tetragonal LaLuCu2O2S2 (P4mm, #99) by DFT-PBEsol → C13 68.11 GPa, C33 125.1 GPa, C44 14.30 GPa, Poisson's ratio (Hill) 0.356, polycrystalline longitudinal elastic wave velocity v_l 4.377 km s⁻¹, transverse wave speed c_T in a polycrystalline solid 2.068 km s⁻¹
Bi2Se3 (P21/m) by DFT-HSE06 → calculated lowest direct bandgap 1.613 eV; vs measured: Bi2Se3 (tetradymite type, R-3m): band gap = 0.28 eV
rhombohedral Sc4Au3In (R-3m, #166), -2% biaxial strain in the (10-10) plane by DFT-r2SCAN → a-axis length 4.897 Å, c 23.28 Å, density 9.326 g/cm³, avg. NN distance r_NN 2.854 Å, minimum first-shell distance around Sc 2.776 Å, longest center-to-vertex distance in the Sc coordination polyhedron 3.673 Å
cubic Fr2LaInI6 (Fm-3m, #225) by SOGGA11 → formation energy from the elements -1.3 eV/atom
rhombohedral MgHgS2 (R3m, #160), at 4 GPa by DFT-r2SCAN → minimum optical phonon frequency ω_min at the Γ point (imaginary modes negative) 36.61 cm^-1, mean κ_lat (T = 300 K) 1.803 W/m-K, lattice thermal conductivity κ_⊥ (normal to c) at room temperature 2.471 W/m-K, c-axis lattice thermal conductivity at room temperature 0.466 W/m-K, average lattice thermal conductivity of the isotopically pure crystal at room temperature 1.818 W/m-K
CuAu-ordered copper aluminum diselenide, +0.8% uniaxial strain along [110] by OFR2 → calculated VBM–CBM gap 1.2 eV; vs measured: unstrained CuAlSe2 (chalcopyrite, I-42d): band gap = 2.71 eV
tetragonal Mg3TiRh4 (P4/mmm, #123) by r2SCAN+D3(BJ)-ATM → volume per atom 14 A^3/atom
tetragonal Zr2TaIn (P4/mmm, #123) by DFT-PBEsol → calculated VBM–CBM gap 0.0 eV
monoclinic Mg3ZnCd (Cm, #8) by DFT (LDA) → electronic density of states near the Fermi level (within about 0.4 eV) 0.317 states/eV per atom
monoclinic GaAl3N4 (Cm, #8), -1% biaxial strain in the (001) plane by DFT-r2SCAN → a-axis length 11.32 Å, b-axis lattice constant 3.094 Å, c 5.425 Å, density 4.083 g/cm³, avg. NN distance r_NN 1.885 Å, minimum first-shell distance around Ga 1.926 Å
orthorhombic Hf2AgNi (Amm2, #38) by DFT-HSE06 → electronic density of states near the Fermi level (within about 0.2 eV) 0.788 states/eV per atom, mean magnitude of the group velocity on the Fermi surface 2.840 10⁵ m/s
tetragonal SrCa3Cu2 (P4mm, #99) by DFT-r2SCAN → volume per atom 30 A^3/atom
trigonal TaHf4VC3 (P3m1, #156), on the lattice of TaNb4VC3 by DFT-HSE06 → calculated VBM–CBM gap 0.0 eV
rock-salt tantalum carbide, +1.5% uniaxial strain along [110] by r2SCAN+SOC → volume per atom 11 A^3/atom; vs measured: unstrained TaC (Fm-3m): volume = 11.04 Å³/atom (diffraction)
ZrInZn2 (I-4m2) by MACE-MPA-0 (machine-learned potential) → minimum optical phonon frequency ω_min at the Γ point (imaginary modes negative) 44.33 cm^-1
ZrGa (P4/mmm), on the lattice of ZrAl by DFT (LDA) → electronic density of states near the Fermi level (within about 0.2 eV) 0.656 states/eV per atom, mean magnitude of the group velocity on the Fermi surface 5.542 10⁵ m/s